Formula & Symmetry & Case & Functional & Remark & Volume per atom [A^3/atom] & expt. \\
\hline
In$_{2}$Ga$_{2}$AsP$_{3}$ & R3m & - & HSE06 & - & 24 & - \\
Ni5Au & P4/mmm & - & PET-OMat-S (machine-learned potential) & - & 12 & - \\
BaRuCdH$_{6}$ & Cm & - & PET-OMAD-S+D3(BJ) (machine-learned potential) & - & 11 & - \\
RbKZnSn & P21/m & +2.4% biaxial strain in the (001) plane & PBEsol & - & 37 & - \\
Sn5Si3C2 & R3m & - & PBEsol & - & 20 & - \\
rock salt tantalum monocarbide & - & under uniaxial strain of +3% in the [111] direction & PET-MAD-S 1.6 (machine-learned potential) & - & 11 & unstrained TaC (Fm-3m): volume = 11.04 Å³/atom (diffraction) \\
Ni$_{3}$SnN & Pm$\bar{3}$m & biaxial ε$_{∥}$ = -3%, (111) plane & BLYP & - & 12 & - \\
V$_{3}$CrMo & Cmcm & - & r2SCAN & - & 13 & - \\
ScTi$_{3}$ & P6$_{3}$/mmc & - & BEEF-vdW & - & 19 & - \\
Nb4AsP3 & C2 & - & PET-OMat-S (machine-learned potential) & - & 17 & - \\
TiSSe & P6$_{3}$mc & - & rVV10 & - & 21 & - \\
NbTaW & Imma & - & r2SCAN+rVV10 & - & 18 & - \\
Zr$_{3}$Si$_{4}$C$_{7}$ & R3m & - & HSE06 & - & 13 & - \\
Ca$_{2}$BiSbO$_{6}$ & R$\bar{3}$ & at 2 gigapascals & PBEsol & - & 14 & - \\
silver aluminum disulfide (AgAlS$_{2}$) & P3m1 & biaxial ε$_{∥}$ = -1%, (10$\bar{1}$0) plane & PET-OMAD-S (machine-learned potential) & - & 18 & unstrained AgAlS2 (P3m1): volume = 18.14 Å³/atom (diffraction) \\
La$_{2}$RhCuC & P4/mmm & - & r2SCAN & - & 22 & - \\
Mg$_{4}$ZnSe$_{5}$ & R3m & - & PBEsol & - & 25 & - \\
GaAl$_{3}$AsSb$_{3}$ & Amm2 & - & rev-vdW-DF2 & - & 29 & - \\
CoPt & Pmma & - & LDA & - & 13 & CoPt (P4/mmm): volume = 13.34 Å³/atom (diffraction) \\
SnSiGe$_{2}$ & Pmm2 & at 4.5 gigapascals & HSEsol & - & 23 & - \\
GaAl2BN4 & I-42m & at 6 GPa & rMS-RPBEl & - & 9 & - \\
barium zincate (BaZnO$_{2}$) & Cmcm & - & MACE-MPA-0 (machine-learned potential) & - & 16 & BaZnO2 (P3121): volume = 17.00 Å³/atom (diffraction) \\
2H-ScCuO2 & P63/mmc & -3% uniaxial strain along [1-100] & rigid-ion Morse (force field) & - & 12 & unstrained ScCuO2 (P63/mmc): volume = 12.78 Å³/atom (11 K, diffraction) \\
ilmenite zinc metastannate & - & biaxial ε$_{∥}$ = -3%, (0001) plane & SevenNet-l3i5 (machine-learned potential) & - & 12 & - \\
Ti$_{5}$Cu & Cmmm & - & r2SCAN+rVV10 & - & 16 & - \\
InAlBP$_{3}$ & Cm & under uniaxial strain of +1.2% in the [010] direction & r2SCAN & - & 19 & - \\
SO3 & P21/c & - & rVV10 & - & 13 & volume = 13.78 Å³/atom (diffraction) \\
Mg$_{5}$ZnTeS$_{2}$Se$_{3}$ & P1 & - & PET-OMat-S+D3(BJ) (machine-learned potential) & - & 25 & - \\
wurtzite cadmium(II) sulfide & - & under uniaxial strain of +1% in the [0001] direction & r2SCAN & - & 26 & unstrained CdS (P63mc): volume = 25.12 Å³/atom (diffraction) \\
Al$_{5}$As$_{3}$Sb$_{2}$ & Imm2 & - & PBEsol & doubtful: two programs disagree under PBEsol & 25 & - \\
PdNi & Pm$\bar{3}$m & - & r2SCAN+rVV10 & - & 13 & - \\
gamma-titanium aluminide & P4/mmm & - & r2SCAN & - & 16 & - \\